First-principles data

r²SCAN+D4 gives a (100)-oriented surface of AsOCl (P212121) an E_surf of 0.13 J m⁻².

r²SCAN+rVV10 gives Tl4In4(BH4)I7 (Pm) a density of 6.13 g/cc, a ΔE vs. competing phases of 25 meV/atom and a crystal binding energy relative to isolated atoms of 2.73 eV/atom.

r²SCAN+rVV10 gives the (210) surface of MoRuGe (F-43m) an E_vac − E_F of 4.46 eV.

the Boltzmann equation for a metal (on r²SCAN's electron-phonon coupling, with PBEsol's spin-orbit correction) gives Pt3TeSe2 (P-3m1) (spin-orbit: if heavy) a ρ_ph(300 K) from r2SCAN with any SOC correction of 23.60 μΩ·cm, an intrinsic (phonon-limited) resistivity along the easy transport direction at 300 K of 18.04 μΩ·cm, an electrical resistivity anisotropy ratio (max/min) of 3.41, a r2SCAN electron mean free path at 300 K, including any spin-orbit correction of 6.0 nm, a Drude relaxation time at 300 K (r2SCAN, with any spin-orbit correction) of 9.5 fs and a ρ(300 K) for 8 nm × 8 nm wire (r2SCAN, SOC-corrected where applicable) of 29.3 μΩ·cm.

r²SCAN predicts that Y3AlO6 (Cmc21) has an elastic shear modulus of 71 GPa and a modulus of elasticity in tension of 184 GPa.

r²SCAN gives Sc2Zr6TiC9 (P-31m) a density of 5.77 g/cc, a ΔE vs. competing phases of 74 meV/atom, a crystal binding energy relative to isolated atoms of 7.25 eV/atom and a N(E_F) of 0.31 per eV per atom.

r²SCAN+rVV10 predicts that SbSiTe3 (R-3) (temperature: 300) has a κ_L along c at 300 K (r2SCAN-BTE) of 0.76 W/(m K). In the lab, it shows a thermal conductivity of 1 W/(m K) (polycrystal, 310 K, less the electrons' part).

r²SCAN+U predicts that delafossite CuScO2 (R-3m) has a calculated band gap of 3.01 eV. Experiment gives it an optical gap of 3.88 eV (3-layer polytype, powder, UV-vis absorption spectra).

Boltzmann equation in PET-MAD, on a structure that the potential relaxed and DFT didn't gives K5TlCd2Ga2Se8 (P21) (temperature: 300) a mean phonon thermal conductivity κ_ph at 300 K from the Peierls-Boltzmann equation with a learned interatomic potential of 0.24 W/(m K), a κ_L along the highest-κ_L direction (BTE, MLIP, 300 K) of 0.32 W/(m K), a MLIP-BTE phonon thermal conductivity at 300 K, minimised over all directions of 0.19 W/(m K), a lattice thermal conductivity anisotropy ratio κ_max/κ_min at 300 K (BTE, machine-learned potential) of 1.67, an isotopically pure mean κ_L at 300 K (MLIP, BTE) of 0.25 W/(m K) and an average fractional linewidth Γ/ω at T = 300 K from the phonon BTE with an ML potential of 7.79 %.

Meep, on r²SCAN with the gap of HSE06 predicts that Pb4Cu2Se3S2 (P-3m1) has an extinction ratio of the wire-grid polariser at a wavelength of 365 nm of 48.5 dB and a transmission of the wire grid at 365 nm of 60 %.

r²SCAN gives Li2O2 (P21/c) a density of 2.16 g/cc and a crystal binding energy relative to isolated atoms of 3.70 eV/atom. When Li2O2 (hexagonal, P63/mmc) is measured, the density is 2.31 g/cm³ (298 K).

Boltzmann equation in r²SCAN gives RbTlAl2O4 (Pbca) a r2SCAN average phonon linewidth-to-frequency ratio at 300 K of 10.8 %.

r²SCAN predicts that hexagonal BaAl2O4 (P63) has a calculated minimum direct band gap of 4.81 eV. Experimentally, it has an optical gap of 6.5 eV (roughly, at 10 K, by ultraviolet excitation spectroscopy, on a powder).

r²SCAN+rVV10 gives Cu3In (I4/mmm) a calculated band gap of 0.00 eV.

r²SCAN+U predicts that Ni(NO3)2 (Pa-3) (temperature: 300) has a four-phonon contribution to the total scattering rate of heat-carrying phonons at 300 K (BTE, r2SCAN+U) of 38.0 % and a phonon mean free path at 50% cumulative lattice thermal conductivity at 300 K (BTE, r2SCAN+U) of 8.6 nm.

r²SCAN predicts that BiSbTeSe2 (R3m) has an elastic shear modulus of 14 GPa and a modulus of elasticity in tension of 35 GPa.

r²SCAN predicts that ZrCoBi (F-43m) has a formation energy per atom of -0.42 eV/atom.

r²SCAN gives Cu2CdSiS4 (Pmn21) a density of 4.30 g/cc, a ΔE vs. competing phases of -17 meV/atom and a crystal binding energy relative to isolated atoms of 3.81 eV/atom. Measurements on it find a density of 4.2621 g/cm³ (low-temperature, orthorhombic, X-ray density).

r²SCANh predicts that In2TiO5 (Pnma) (remark: without LO-TO splitting) has an ω_max(Γ) of 829 cm-1.

HSE gives BiMgZnSc3S8 (R3m) a total magnetic moment per atom of 0.00 μ_B/atom.

r²SCAN+rVV10 gives AgBi4Cu3O4S4 (P-42m) a total magnetic moment per atom of 0.00 μ_B/atom.

r²SCAN+U predicts that Cu3Pa7O19 (P63/m) has a total magnetic moment per atom of 0.00 μ_B/atom.

r²SCAN gives a (101)-oriented surface of NaLiTlSb (P4/nmm) an E_surf of 0.30 J m⁻².

r²SCAN predicts that a (100)-oriented surface of Tl2LuSc5Te10 (C2/m) has an ionization potential of 4.99 eV.

r²SCAN+rVV10 gives a (061)-oriented surface of CsBa2Ir (Cmcm) an E_vac − E_F of 2.09 eV.

r²SCAN+rVV10, from the optical spectrum predicts that GeTeS2 (Pbcm) has an intraband plasma frequency of 4.17 eV.

r²SCAN with independent particles and HSE06's gap, at long wavelengths predicts that Rb2HfO3 (P21) (gap: HSE06, wavelength: 470, thickness: 500) has a static refractive index in the independent-particle approximation of 1.68 and an independent-particle birefringence Δn in the long-wavelength limit of 0.030.

HSE gives VOF (Pnma) (temperature: 300) a 4ph share of the total scattering rate of heat-carrying phonons at 300 K (HSE06 phonon BTE) of 3.4 % and a phonon mean free path at 50% cumulative lattice thermal conductivity at 300 K (BTE, HSE06) of 32.5 nm.

r²SCAN+rVV10 predicts that a (-111)-oriented surface of C10H17 (P-1) has an ionization potential of 4.98 eV.

r²SCAN predicts that Ga2BP3N8 (R3) has an average volume per atom of 10.0 A^3/atom.

r²SCAN+rVV10 predicts that Mo3B2S9 (P-62m) has a density of 3.91 g/cc, a ΔE vs. competing phases of 31 meV/atom and a crystal binding energy relative to isolated atoms of 4.94 eV/atom.

r²SCAN predicts that RbPbF3 (R3c) has a high-frequency dielectric constant of 2.64, a lowest zone-centre optical mode frequency of 74 cm-1 and a frequency of the highest optical mode at the Γ point (LO–TO splitting included) of 397 cm-1.